Computed values

PBEsol+D3 run on rhombohedral CdInAlO4 (space group R3m, no. 160) finished: calculated E_gap = 0.96 eV
LDA+SOC run on Li7Sn2 (space group Cmmm), +1% uniaxial strain along [010] finished: calculated E_gap = 0.00 eV
PBE0 run on orthorhombic In4AlP2Sb3 (space group Imm2, no. 44), under biaxial strain of -0.5% in the (001) plane finished: calculated E_gap = 1.20 eV
HSE06@PBE run on wurtzite cadmium sulfide (space group P63mc, no. 186), under biaxial strain of -2.4% in the (11-20) plane finished: calculated E_gap = 2.12 eV; vs experiment: unstrained CdS (wurtzite, P63mc): band gap 2.5 eV (bulk)
PBEsol run on BiNbO4 (space group Pnna) finished: calculated E_gap = 2.78 eV; vs experiment: band gap 3.08 eV (powder, diffuse reflectance)
HSE06@PBE run on orthorhombic Sn2BiTaO6 (space group Amm2, no. 38) finished: calculated E_gap = 3.07 eV
GW (G₀W₀@PBE) run on w-boron nitride (space group P63mc, no. 186), uniaxially strained by +3% along [0001], zero transverse strain finished: calculated E_gap = 6.85 eV; vs experiment: unstrained BN (hexagonal layered, P63/mmc): band gap 6.08 eV (two-photon excitation spectroscopy)
rSCAN run on cubic MgCdAl4O8 (space group F-43m, no. 216) finished: calculated E_gap = 4.10 eV
rVV10 run on trigonal Ge2Ga2Te5 (space group P-3m1, no. 164), at 3 GPa finished: calculated E_gap = 0.00 eV
GW (G₀W₀@PBE) run on fluorite-type strontium chloride, under biaxial strain of +1% in the (001) plane finished: calculated E_gap = 7.51 eV; vs experiment: unstrained SrCl2 (Fm-3m): band gap 7.5 eV
LAK run on rhombohedral ordered SnTe1.5S0.5 (space group R-3m, no. 166) finished: calculated E_gap = 0.00 eV
PBE run on MnFePt6 (space group P4/mmm), +1.6% biaxial strain in the (100) plane finished: calculated E_gap = 0.00 eV